Q: What does r2SCAN+U give for B2FeLi3O6 in P21/c, no. 14?
A: The ρ is 2.96 g/cm³ and the ΔE vs. competing phases is 10 meV per atom.

Q: What does r2SCAN+rVV10 give for the (11-20) surface of Cd5Te4S in R3m?
A: The surface energy σ is 0.35 J/m^2.

Q: What does r²SCAN give for Ir5Y6 in Immm, no. 71?
A: The formation enthalpy is -0.85 eV atom⁻¹.

Q: What does r²SCAN give for calcite-type BO3Sc?
A: The mean atomic volume is 10.0 Å³/atom.
As measured, BO3Sc (R-3c) has a volume of 9.93 Å³/atom (diffraction).

Task: estimate the spin-polarised G0W0@HSE06 result for spinel GeNi2O4.
Answer: onset of empty d states above EC in HSE06-based G0W0 0.90 eV

Task: estimate the AMSET (on r2SCAN's bands) result for CaGeTe2 in Pm, no. 6.
Answer: electron mobility μn in the solar cell 141.3 cm²/Vs and hole drift mobility in the PV cell 99.1 cm²/Vs

Q: What does r²SCAN give for Eu2H6Mg in P-3m1, no. 164?
A: The formation enthalpy is -0.55 eV atom⁻¹.

Task: estimate the r2SCAN+rVV10 result for AsCd3I3 in Pm, no. 6.
Answer: calculated bandgap 1.42 eV

Task: estimate the the RPA on the spins' coupling (on r2SCAN+U's orbitals) result for F3LiV in R3c, no. 161 (remark: too small to rank the orders).
Answer: RPA ferromagnetic stabilization energy 0.0 meV per magnetic atom

Q: What does r²SCAN give for the (001) surface of MnTl3 in P42/mnm, no. 136?
A: The surface energy σ is 0.53 J/m^2.

Q: What does r2SCAN+U give for Mn3GeO6 in R3?
A: The shear modulus is 72 GPa and the tensile modulus is 191 GPa.

Task: estimate the r²SCAN result for Ag3Cl2F in I4/mmm, no. 139.
Answer: magnetic moment per atom 0.00 μ_B/atom

Q: What does r2SCAN+rVV10 give for the (100) surface of ClFO7Pb2Se2Ti in P21, no. 4?
A: The surface energy σ is 0.51 J/m^2.

Q: What does GGA-PBEsol give for Co2Ge3Sm3 in Cmcm, no. 63?
A: The mean atomic volume is 19.3 Å³/atom.

Task: estimate the r²SCAN result for BFe2Ni in I-4, no. 82.
Answer: ρ 7.79 g/cm³, ΔE vs. competing phases 60 meV per atom, cohesive energy of the solid 5.19 eV atom⁻¹ and density of states at the Fermi energy 0.60 per eV per atom

Task: estimate the HSE result for CaO6PbTi2 in R3, no. 146.
Answer: calculated bandgap 3.53 eV

Q: What does r²SCAN give for Ag4La3Sn4 in Immm, no. 71 (NSP calculation)?
A: The mean atomic volume is 25.4 Å³/atom.

Q: What does r2SCAN+rVV10 give for I6K2Te in P21/c, no. 14?
A: The formation enthalpy is -0.86 eV atom⁻¹.

Q: What does spin-polarised G0W0@HSE06 (with PBEsol+U's spin-orbit coupling added) give for CaVO2 in R-3m?
A: The conduction-band-edge exchange splitting ΔEex (G₀W₀/HSE06 + SOC) is 0.00 eV, the SOC-corrected G₀W₀ bandgap (HSE06 starting point) is 3.71 eV and the onset of unoccupied d states measured from EC (G0W0+SOC, HSE06 starting point) is 0.24 eV.

Task: estimate the r2SCAN+rVV10 result for the (101) surface of As2LaNi in P4/nmm, no. 129 (NSP calculation).
Answer: work function 4.26 eV

Q: What does r²SCAN give for CoO4Te in P21/c, no. 14?
A: The B0 is 167 GPa.

Task: estimate the r²SCAN result for Ce2Ru2Tl in Cmmm, no. 65.
Answer: ρ 10.17 g/cm³, ΔE vs. competing phases 37 meV per atom, cohesive energy of the solid 4.95 eV atom⁻¹ and density of states at the Fermi energy 0.85 per eV per atom

Task: estimate the r²SCAN result for YZr3N4 in Cmmm.
Answer: mean atomic volume 12.6 Å³/atom

Q: What does r²SCAN give for the (10-12) surface of Sc3Sb2S in P-3m1?
A: The work function is 3.68 eV.